First-principles data

triclinic C16H22N2O4S (space group P1) by r2SCAN+rVV10 => atomic volume 9.1 Å3/atom [measured: volume 9.77 Å³/atom (173 K, diffraction)]
monoclinic GeO5Sc5 (space group C2/m) by DFT-r2SCAN => atomic volume 14.5 Å3/atom
CsNiPaTe3 (space group P21/m) by r2SCAN+rVV10 => atomic volume 34.3 Å3/atom
Ti5Cu (space group P-62m) by DFT-r2SCAN => atomic volume 16.3 Å3/atom
LiTlSe2 (space group I-42d) by r2SCAN+rVV10 => atomic volume 26.8 Å3/atom
orthorhombic Au3Ba3Ca2 (space group Cmcm) by DFT-r2SCAN => atomic volume 35.0 Å3/atom
trigonal Al2Hf3Nb (space group P-3m1) by DFT-r2SCAN => atomic volume 19.1 Å3/atom
monoclinic C11H11N3O3 (space group P2_1) by r2SCAN+rVV10 => atomic volume 9.0 Å3/atom
trigonal AcAs2Cu2Li (space group P-3m1) by DFT-r2SCAN => atomic volume 18.6 Å3/atom
orthorhombic Hf5MgRu6 (space group Immm) by DFT-r2SCAN => atomic volume 16.5 Å3/atom
orthorhombic B7CoHf3 (space group Cmcm) by DFT-r2SCAN => atomic volume 9.6 Å3/atom
orthorhombic PdTe2 (space group Pnnm) by r2SCAN+rVV10 => atomic volume 25.5 Å3/atom [measured: PdTe2 (P-3m1): volume 23.90 Å³/atom (113 K, diffraction)]
tetragonal F6Hg2Ir (space group P4_2/mnm) by r2SCAN+rVV10 => atomic volume 19.6 Å3/atom
tetragonal In2OY4 (space group I4/mmm) by DFT-r2SCAN => atomic volume 25.2 Å3/atom
BaAgHgF6 (space group P1) by DFT-r2SCAN => atomic volume 17.9 Å3/atom
hexagonal Li2NbS4Ta (space group P-6m2) by DFT-r2SCAN => atomic volume 15.8 Å3/atom
orthorhombic Co2Pt (space group Pnma) by DFT-r2SCAN => atomic volume 12.5 Å3/atom
orthorhombic F6Fr3Ti (space group Immm) by r2SCAN+U => atomic volume 22.9 Å3/atom
Sr4MnRuO8 (space group P4/mmm) by r2SCAN+U => atomic volume 13.4 Å3/atom
rhombohedral Mn4ScV (space group R3m) by DFT-r2SCAN => atomic volume 15.4 Å3/atom
La2Ir2Au (space group Immm) by DFT-r2SCAN => atomic volume 22.6 Å3/atom
RbAuUSe2S (space group C2/m) by r2SCAN+rVV10 => atomic volume 27.3 Å3/atom
orthorhombic HfNi2Sc3 (space group Pmc2_1) by DFT-r2SCAN => atomic volume 18.4 Å3/atom
cubic F6InPu (space group Fm-3m) by DFT-r2SCAN => atomic volume 20.8 Å3/atom